Crystal & Symmetry & System & Theory & Remark & Highest zone-center phonon frequency [cm-1] & measured \\
\hline
cubic PdIn$_{2}$ & #225 & - & DFT-PBEsol & without LO-TO splitting & 154 & - \\
dolomite CaMgC2O6 & R-3 & - & DFT-PBEsol & without LO-TO splitting & 1438 & highest zone-centre phonon 1441 cm⁻¹ (295 K, Raman) \\
Fe2Mn2Pd3 & R3m & - & MACE-MPA-0 (machine-learned potential) & not the ground state; without LO-TO splitting & 225 & - \\
ZnIn4P4O & R3m & - & SevenNet-0 (machine-learned potential) & without LO-TO splitting & 462 & - \\
tetragonal MnFeIr$_{2}$Co$_{2}$In$_{2}$ & #115 & - & PET-OMat-S (machine-learned potential) & without LO-TO splitting & 231 & - \\
LiRa2ReO6 & Fm-3m & - & PET-MAD-S 1.6 (machine-learned potential) & without LO-TO splitting & 699 & - \\
trigonal Sc$_{2}$TiO$_{3}$ & #164 & - & MACE-MPA-0 (machine-learned potential) & without LO-TO splitting & 420 & - \\
CH4N2O & P21212 & at 2 GPa & PBEsol+D3(BJ) & without LO-TO splitting & 3443 & - \\